| compound | space group | case | experiment | theory | remark | result |
|---|---|---|---|---|---|---|
| cobalt chloride (CoCl₂) | - | 2D form | - | GGA-PBEsol | - | maximum local spin moment 2.467 μB |
| β-Si₃N₄ | - | - | volume = 10.39 Å³/atom (200 K, diffraction) | PBE+D2 | - | average volume per atom 10.5 Å³/atom |
| strontium zinc molybdenum oxide (Sr₂ZnMoO₆) | Fm-3m | -2% [001] uniaxial strain | unstrained Sr2ZnMoO6 (I4/m): volume = 12.46 Å³/atom (diffraction) | GGA-PBE | - | average volume per atom 12.8 Å³/atom |
| Ge₂CdZnO₄ | Cm | - | - | MACE-MPA-0 (machine-learned potential) | without LO-TO splitting | highest-frequency Γ mode without LO–TO splitting 557 cm⁻¹ |
| cubic ZrO₂ | - | - | band gap = 5.8 eV (cubic fluorite, indirect) | GW (G0W0 from PBE) | - | calculated band gap 4.72 eV |
| potassium vanadium niobium oxide (K₂VNbO₆) | P4/mmm | - | - | SevenNet-0 (machine-learned potential) | - | bulk modulus B_0 172 GPa |
| potassium bismuth hafnium oxide (KBiHf₂O₆) | Amm2 | - | - | revPBE | - | average volume per atom 14.7 Å³/atom |
| Mg2ZnO3 | P-3m1 | - | - | DFT-LDA | - | calculated E_g^dir 2.951 eV |
| calcium titanium niobium oxide (Ca₂TiNbO₆) | Pmm2 | - | - | GGA-PBEsol | - | average volume per atom 12.1 Å³/atom |
| Nowotny–Juza ZnLiP | - | +1% strain along [001], no Poisson relaxation | unstrained ZnLiP (F-43m): highest zone-centre phonon = 363 cm⁻¹ (Raman scattering) | GGA-PBEsol | without LO-TO splitting | highest-frequency Γ mode without LO–TO splitting 376 cm⁻¹ |
| SnGe₂O₆ | C222 | - | - | SevenNet-0 (machine-learned potential) | - | average volume per atom 18.7 Å³/atom |
| Mo₂NbS₃Se₃ | P3m1 | +1.5% equibiaxial strain in (0001) | - | r2SCAN+D3(BJ) | - | average DOS within approximately ±0.2 eV of the Fermi level 0.288 states/eV per atom; strain energy E_s 6.292 meV atom⁻¹; average in-plane normal stress (+ tensile, − compressive) 3.587 GPa |
| Hf₃Si₃N₈ | Imm2 | - | - | r²SCAN | doubtful | formation energy per atom -1.31 eV per atom |
| ordered Ge₀.₈₇₅Si₀.₁₂₅C | P3m1 | -1.6% equibiaxial strain in (0001) | - | GFN1-xTB (tight binding) | - | average volume per atom 12.8 Å³/atom |
| MnAuAl4 | I422 | +0.75% uniaxial strain along [001] | - | MACE-MPA-0 (machine-learned potential) | - | strain energy E_s 0.414 meV atom⁻¹; stress along the uniaxial loading direction (positive for tension) 1.084 GPa |
| GaIn₂PAs₂ | Imm2 | biaxially strained by +1.5% in the (100) plane, cell otherwise fixed | - | MACE-MPA-0 (machine-learned potential) | - | lowest zone-centre optic mode frequency (negative when imaginary) 58.55 cm⁻¹ |
| ordered Sn₀.₅Si₀.₅O₂ | C222₁ | - | - | MACE-MPA-0+D3(BJ) (machine-learned potential) | - | Hill shear modulus 13.53 GPa; modulus of elasticity (Hill average) 27.42 GPa; Poisson's ratio (Voigt–Reuss–Hill average) 0.013; v_L (polycrystal) 2.739 km/s; v_t (polycrystal) 1.924 km/s; Debye temperature Θ_D from the average sound velocity 246.9 K |
| Cd₆Te₅Se | P31m | +2.4% equibiaxial strain in (0001) | - | bond-order (force field) | - | average volume per atom 33.9 Å³/atom |
| alpha-HFeO₂ | - | +1.5% [100] uniaxial strain | HFeO2 (Pnma): a = 9.951, b = 3.018, c = 4.598 Å (273 K, diffraction, on the paper's own axes); unstrained HFeO2 (goethite (α), Pnma): density = 4.3 g/cm³ (natural mineral) | GGA-PBE | - | lattice parameter a 10.17 Å; lattice parameter b 3.009 Å; lattice parameter c 4.641 Å; calculated density 4.154 g/cm³; mean NN distance 1.437 Å; shortest Fe–neighbor distance in the first coordination shell 1.887 Å |
| ordered WSe₁.₂₅Te₀.₇₅ | P3m1 | +1.5% equibiaxial strain in (0001) | - | PET-MAD-S 1.6+D3(BJ) (machine-learned potential) | - | average volume per atom 22.9 Å³/atom |
| Zn₃Cs₂N₂S | P6/mmm | - | - | PET-OMat-S (machine-learned potential) | - | bulk modulus B_0 27 GPa |
| α-AlLiO₂ | - | -1.5% [0001] uniaxial strain | unstrained AlLiO2 (P41212): volume = 10.52 Å³/atom (diffraction) | PET-OMat-S+D3(BJ) (machine-learned potential) | - | average volume per atom 7.8 Å³/atom |
| AuAsO2 | R-3m | - | - | PET-OMat-S (machine-learned potential) | - | average volume per atom 14.9 Å³/atom |
| B2 MnPd | Pm-3m | +1.5% equibiaxial strain in (110) | unstrained MnPd (Pm-3m): volume = 15.63 Å³/atom (diffraction) | GGA-PBEsol | - | average volume per atom 14.4 Å³/atom |
| AuAl3 | I4/mmm | - | - | GGA-PBEsol | - | calculated density 7.129 g/cm³; mean NN distance 2.838 Å; lattice parameter a 4.014 Å; lattice parameter c 8.035 Å; mean distance between the aluminum site and the 12 closest atoms 2.839 Å |
| Co-Cu-Sn compound Co₃Cu₃Sn₂ | R-3m | - | - | MACE-MPA-0 (machine-learned potential) | - | bulk modulus B_0 149 GPa |
| AlB3N4 | P-6m2 | at 4 GPa | - | DFT-LDA | - | m_e* 0.46 m0 |
| lead hafnium titanium oxide (Pb₃HfTi₂O₉) | Cmmm | - | - | GGA-PBE | doubtful | hole effective mass (harmonic mean over directions) 0.498 m0 |
| Hf2SnSiO8 | P-1 | - | - | GGA-PBEsol | - | lattice parameter a 4.692 Å; lattice parameter b 5.510 Å; lattice parameter c 5.541 Å; calculated density 7.889 g/cm³; mean NN distance 1.907 Å; shortest O–neighbor distance in the first coordination shell 1.806 Å |
| CsCl-type TlI | - | - | volume = 36.99 Å³/atom (diffraction) | MS2 | - | average volume per atom 36.7 Å³/atom |
| CaAgCoAs2 | I-4m2 | -2.25% biaxial strain in the (110) plane | - | GGA-PBEsol | not the ground state | strain component in the direction normal to (110) 3.376 % |
| litharge (PbO) | - | - | band gap = 1.9 eV (litharge (α, tetragonal)) | GW (G0W0 from PBE) | - | calculated band gap 1.76 eV |